normal spinel Mg2TiO4 (Fd-3m) by PBEsol (remark: without LO-TO splitting) => highest zone-center phonon frequency 766 cm-1; vs experiment: Mg2TiO4 (alloy, Fd-3m): highest zone-centre phonon = 728 cm⁻¹ (Raman spectroscopy)